Simulation summary

Compound	Space group	Case	Theory	Calculated smallest direct gap [eV]	observed
orthorhombic O$_{5}$Ta$_{2}$	Pmmn, orthorhombic	-	AM05	2.798	O5Ta2 (Amm2): band gap 4.0 eV (powder, diffuse reflectance)
orthorhombic AlAsIn$_{4}$P$_{4}$	Imm2, orthorhombic	-	PBEsol	0.725	-
rock-salt NaBr	Fm-3m	-	GW (G₀W₀@PBE)	6.835	band gap 7.1 eV
zinc-blende CTi	F-43m, cubic	-	PBEsol	0.357	-
orthorhombic Al$_{3}$La$_{2}$LuO$_{9}$	Cmmm, orthorhombic	-	LAK	4.316	-
trigonal ordered WS$_{0.5}$Se$_{1.5}$	P-3m1, trigonal	pressurized to 1 GPa	PBE+D3(BJ)	1.005	-
hexagonal Mg$_{2}$O$_{8}$Pt$_{3}$	P6$_{3}$mc, hexagonal	-	HSE06	2.951	-
monoclinic CLi$_{4}$O$_{6}$Sn	C2, monoclinic	pressurized to 16 GPa	PBE0@PBE	6.529	-
4H-CSi	-	(11-20) plane strained biaxially by +2%	GW (G₀W₀@PBE)	4.067	unstrained CSi (3C, F-43m): smallest direct gap 6.0 eV (298 K)
tetragonal CdO$_{2}$Sn	P4mm, tetragonal	cell parameters taken from SnMgO$_{2}$	r2SCAN	1.290	-
InGa4AlN6	Cm	+2% biaxial strain in the (010) plane	MS2	1.345	-
SiO2	Ama2	-1% biaxial strain in the (100) plane	GLLB-SC	10.09	unstrained SiO2 (P42/mnm): optical gap 8.75 eV (single crystal, 290 K, optical absorption threshold)
rhombohedral Li$_{7}$O$_{6}$Ta	R3, rhombohedral	-1.5% [0001] uniaxial strain, lateral dimensions fixed	r2SCAN	5.339	-
cubic FK	Fm-3m, cubic	-	HSE06@PBE	8.392	band gap 10.7 eV (rocksalt)
orthorhombic Pb$_{4}$SSe$_{2}$Te	Pmm2, orthorhombic	(001) plane strained biaxially by -3%	HSEsol	0.940	-
mullite-type Al$_{4}$Bi$_{2}$O$_{9}$	-	-	PBE0@PBE	4.719	-